{"formula": "rhombohedral Sb", "xc": "GGA-PBEsol", "atomic volume [A^3/atom]": 29.9, "measured": "volume 30.20 Å³/atom (diffraction)"}